Calculated properties

AlGaN₂ (P3m1, trigonal) / r2SCAN+rVV10 / lowest optical phonon at the zone centre (negative if imaginary): 190.2 cm⁻¹
TiO₂ (titanium dioxide) (P6₂22, hexagonal) / GLLB-SC / computed band gap: 5.86 eV; vs experiment: TiO2 (phase not stated): band gap = 3.2 eV (pure)
W₂S₃Se (Cm, monoclinic), pressure: 1 GPa / GFN1-xTB (tight binding) (remark: doubtful) / mean electron mass: 0.68 m_e
SnGeS4 (P-421m) / DFT (PBE) / volume: 22.9 Å³/atom
W₃MoSe₄Te₄ (Cm, monoclinic), (100) biaxial strain, ε = -0.8% / optB88-vdW / computed smallest direct gap: 0.842 eV
PbSi4C5 (P3m1) / DFT (PBE) / computed band gap: 0.21 eV
NiO (P42/mnm) / WC / computed band gap: 0.00 eV; vs experiment: NiO (Fm-3m): optical gap = 3.8 eV (at an unstated temperature, by optical reflectance)
Sc₂BiAlO₆ (R3, rhombohedral) / MACE-MPA-0 (machine-learned potential) / shear modulus (Hill average): 72.10 GPa / Young's modulus (Hill average): 185.3 GPa / elastic constant C11: 274.2 GPa / elastic constant C12: 132.3 GPa / elastic constant C13: 79.52 GPa / elastic constant C33: 197.5 GPa